DFT results

When face-centered cubic barium is calculated with PET-OMAD-S (machine-learned potential), the V/N is 58.6 Å³ per atom. Measurements on Ba (Im-3m) find a volume of 62.50 Å³/atom (5 K, diffraction). When BaSrNI (R3m, no. 160) is calculated with DFT-PBE (remark: doubtful), the hole effective mass (harmonic mean over directions) is 6.550 m₀. We ran DFT (LDA) on Mn3PtN (P-4m2) and found that its density of states N(E) averaged over approximately EF ± 0.4 eV is 0.910 states/eV per atom and its maximum local spin moment is 2.675 μB. When CoNiAl2 (Fm-3m, no. 225) is calculated with MACE-MPA-0 (machine-learned potential), the E_form is -0.61 eV atom⁻¹. We ran DFT-PBEsol on Mn2P (P-62m) and found that its net magnetization is 1.14 μ_B/atom. We ran WC on Ca2AuN (Fm-3m, no. 225) (at 10 GPa) (remark: doubtful: the gap is so narrow that the bands may be inverted) and found that its hole effective mass (harmonic mean over directions) is 0.219 m₀. We ran DFT-PBEsol on HfTiSe4 (Cmmm, no. 65) and found that its V/N is 23.6 Å³ per atom. We ran bond-order (force field) on Cd2TeSe (Cm, no. 8) (under uniaxial strain of +3% in the [010] direction) and found that its V/N is 30.9 Å³ per atom. When TiTaSi4 (Amm2) is calculated with DFT-PBE, the E_form is -0.42 eV atom⁻¹. When Sr2TiNbO6 (P4/mmm, no. 123) is calculated with DFT-PBE, the softest optical mode frequency at q = 0 (negative if unstable) is 83.18 cm-1. When MoCSi (I4mm) is calculated with PET-OMat-S (machine-learned potential), the softest optical mode frequency at q = 0 (negative if unstable) is 189.1 cm-1. When wurtzite indium arsenide (P6_3mc, no. 186) is calculated with SevenNet-0 (machine-learned potential) (remark: without LO-TO splitting), the top zone-centre optical mode is 189 cm-1. In experiments on InAs (P63mc), the highest zone-centre phonon is 217.2 cm⁻¹ (nanostructure, 78 K, Raman scattering). We ran DFT-PBEsol on Fe2Pt3Co3 (P4mm, no. 99) and found that its V/N is 12.5 Å³ per atom. When Ge3Si (P3m1, no. 156) is calculated with PET-MAD-S 1.6 (machine-learned potential), the V/N is 22.1 Å³ per atom. When a sheet of Ge2SSe is calculated with rSCAN, the calculated E_gap is 1.24 eV. We ran GW (G0W0@LDA) on Mg2SSe (P3m1) (at 4 GPa) and found that its calculated E_gap is 4.25 eV. We ran rev-vdW-DF2 on HfMoSe3Te (P3m1, no. 156) ((0001) biaxial strain, ε = +3%) and found that its density of states N(E) averaged over approximately EF ± 0.2 eV is 0.335 states/eV per atom, its E_strain is 15.58 meV atom⁻¹ and its ⟨σ∥⟩ (tension positive) is 3.559 GPa. We ran DFT-PBE on In2ScN3 (Cmc21) (remark: doubtful) and found that its hole effective mass (harmonic mean over directions) is 3.464 m₀. When CdInGaO4 (Imma, no. 74) ((100) biaxial strain, ε = -0.75%) is calculated with HSE06@PBE, the calculated E_gap is 2.45 eV. When CdCl2-type nickel chloride ((0001) biaxial strain, ε = -2%) is calculated with TASK, the maximum local spin moment is 1.621 μB. As measured, unstrained NiCl2 (CdCl2 type, R-3m) has an ordered moment of 2.11 μB (for Ni). When Ni4PdCuSn2 (R-3m, no. 166) is calculated with PET-OMat-S (machine-learned potential) (remark: without LO-TO splitting), the top zone-centre optical mode is 226 cm-1. When Ga2SeTe2 (R-3m, no. 166) is calculated with rev-vdW-DF2, the bulk modulus B0 is 41 GPa. In experiments on Ga2SeTe2 (defect zincblende, aperiodic 2D vacancy structures, F-43m), the bulk modulus is 38 GPa (powder, 300 K, high-pressure X-ray diffraction in diamond anvil cell). We ran WC on B2 NiMn and found that its density of states N(E) averaged over approximately EF ± 0.2 eV is 0.750 states/eV per atom, its spin polarization around the Fermi energy is -65.15 % and its maximum local spin moment is 3.432 μB. When monoclinic InSe (C2/m) is calculated with SevenNet-0+D3(BJ) (machine-learned potential), the V/N is 25.5 Å³ per atom. We ran DFT-PBE on La5Bi3 (P6_3/mcm, no. 193) and found that its density of states N(E) averaged over approximately EF ± 0.4 eV is 1.050 states/eV per atom. When In2AsSb (P3m1, no. 156) is calculated with DFT-PBE, the bulk modulus B0 is 41 GPa. We ran DFT (r2SCAN) on CsMnMo2O8 (P-1, no. 2) and found that its net magnetization is 0.00 μ_B/atom. We ran DFT-PBE on AlBAs2 (Cm) and found that its calculated direct band gap is 0.872 eV. We ran DFT-PBEsol on WMo3N4 (P2/m, no. 10) (under uniaxial strain of -0.5% in the [010] direction) and found that its maximum distance from W to its first-shell neighbors is 2.155 Å and its avg. transverse strain εT is 0.128 %. When a nanosheet of molybdenum trioxide (in-plane strain: -0.8%, biaxial) is calculated with hybrid DFT (HSE06), the conduction band minimum below the vacuum level is 6.54 eV. When TeMoO6 (P4/mbm, no. 127) (at 20 GPa) is calculated with DFT (LDA) (remark: doubtful), the electron effective mass is 0.15 m₀. We ran rev-vdW-DF2 on SrZrBi2 (R-3m, no. 166) and found that its density of states N(E) averaged over approximately EF ± 0.2 eV is 0.262 states/eV per atom and its mean Fermi speed is 5.614 10⁵ m/s.